LDA gives a neutral Zn vacancy in Mg2CdZnO4 in P3m1 (32-atom cell) a net spin moment of the cell of 1.996 μB and a largest spin moment on one atom of 0.427 μB.
r2SCAN gives the (001) surface of CrSi in P213 (6.8 Å film) (remark: doubtful) a density of states within about 0.2 eV of the Fermi level of 0.814 states/eV per atom.
PBEsol gives Ag substituting for Zn in Cd3ZnS3Se in Pm (1 in 4) a substitution energy of 2.19 eV.
WC predicts that the (100) surface of Co2HfSi2 in I4/mmm (7.5 Å film) has a density of states within about 0.2 eV of the Fermi level of 1.006 states/eV per atom.
PBEsol predicts that beta-cobalt metal has a density of states within about 0.2 eV of the Fermi level of 1.139 states/eV per atom, a mean Fermi velocity of 3.766 10⁵ m/s, a spin polarisation near the Fermi level of -74.10 % and a largest spin moment on one atom of 1.631 μB. As measured, Co (cubic close-packed (fcc), nanocrystalline, Fm-3m) has an ordered moment of 1.8 μB (film, 21.6 nm, for Co, 300 K, SQUID magnetometry).
r2SCAN predicts that WMoIrCo$_{5}$ in #38 has a lattice constant a of 4.173 Å, a lattice constant b of 5.193 Å, a lattice constant c of 8.898 Å, a density of 13.20 g/cm³, a mean distance to the nearest neighbour of 2.512 Å and a mean distance from Co to its 12 nearest neighbours of 2.569 Å.
PBE gives a neutral vacancy on the O sublattice (VO) (next to 1 Hf and 1 Zr) in ordered Hf$_{0.75}$Zr$_{0.25}$O$_{2}$ in #121 (simulation box of 24 atoms) a computed widest gap near the Fermi level of 2.434 eV and a computed gap between filled and empty levels of 0.991 eV.
PBE predicts that ordered Ba$_{0.25}$Sr$_{0.75}$O in #221 has a mean electron mass of 0.52 m_e.